1. MgNiN (P4/mmm): MACE-MPA-0 (machine-learned potential) formation energy from the elements -0.39 eV atom⁻¹
2. YGaO3 (Pm-3m): MACE-MPA-0 (machine-learned potential) (remark: without LO-TO splitting) highest Γ-point phonon frequency 700 cm^-1
3. tetragonal CaTiO3 (I4/mcm), -0.75% uniaxial strain along [001]: DFT-HSE06 (remark: doubtful) electron effective mass m* 0.76 mₑ
4. CaSbS3 (R-3): HLE17 calculated energy gap 1.88 eV
5. Mg14Si5O24 (Pbam), +2% biaxial strain in the (001) plane: PET-MAD-S 1.6+D3(BJ) (machine-learned potential) average volume per atom 9.9 Å³/atom; vs experimental value: unstrained Mg14Si5O24 (Pbam): volume 9.72 Å³/atom (diffraction)
6. SnGe5S6 (P2/m): DFT-r2SCAN average volume per atom 20.4 Å³/atom
7. ordered Mg0.4Hg0.6Te (I-4m2): DFT-r2SCAN B_0 39 GPa
8. Ta2W3Ni (C2), at 8 gigapascals: HSEsol DOS near E_F (about ±0.2 eV) 0.698 states/eV per atom
9. Ba3PSb (Pmmn): DFT-HSE06 calculated minimum direct band gap 1.162 eV, median of the optical transition energies 3.767 eV
10. MgScS2 (R-3m): HSE12s (remark: without LO-TO splitting) highest Γ-point phonon frequency 318 cm^-1
11. BAl3AsSb3 (P3m1): DFT-HSE06 DOS near E_F (about ±0.2 eV) 0.060 states/eV per atom
12. Sc4P2SbAsO16 (Immm), +2.4% strain applied along the [010] axis: DFT-PBEsol onset energy of strong light absorption (abs. coeff. 10/μm) 4.442 eV, R(589 nm) 15.39 %, index of refraction n for 589 nm light 2.288, absorption index k at 589 nm 0.075, index of refraction n for 193 nm light 2.296, absorption index k at 193 nm 0.872